Calculated properties

Compound & Symmetry & Theory & Volume [Å³ per atom] & measured \\
\hline
NiIr & Pnma & DFT-r2SCAN & 12.6 & - \\
CsCl-type RuZr & - & DFT-r2SCAN & 17.3 & volume = 17.16 Å³/atom (diffraction) \\
MgBe3TeSe3 & P63mc & r2SCAN+rVV10 & 20.6 & - \\
NbCu$_5$Sm$_2$Ba$_4$O$_{14}$ & P4/mbm & DFT-r2SCAN & 14.0 & - \\
Ni8Al2Si & I4/mmm & DFT-r2SCAN & 11.3 & - \\
OsReWZr$_3$Si$_3$ & Pm & DFT-r2SCAN & 16.1 & - \\
CaZr8Mo4Sn3B20 & P-31m & DFT-r2SCAN & 12.6 & - \\
Au$_2$BaO$_4$ & Pnma & DFT-r2SCAN & 17.9 & Au2BaO4 (I41/a): volume = 15.14 Å³/atom (diffraction) \\
beta′-As$_2$Te$_3$ & P2$_1$/m & r2SCAN+D4 & 28.9 & As2Te3 (C2/m): volume = 28.25 Å³/atom (diffraction) \\
orthorhombic BaI2 & Pnma & DFT-r2SCAN & 43.2 & volume = 42.18 Å³/atom (diffraction) \\
Ga$_2$Li$_3$N$_3$ & P6$_3$mc & DFT-HSE06 & 9.6 & - \\
Cu$_2$PbO$_4$ & I4$_1$/a & r2SCAN+U & 10.9 & - \\
TiB$_3$O$_6$ & P6$_3$cm & DFT-r2SCAN & 11.8 & - \\
BiLiSe$_2$ & R$\bar{3}$m & r2SCAN+rVV10 & 23.9 & - \\
TiSnS2 & P-3m1 & r2SCAN+rVV10 & 21.0 & - \\
In$_4$Bi$_2$S$_9$ & P2$_1$/m & r2SCAN+rVV10 & 23.5 & volume = 23.40 Å³/atom (diffraction) \\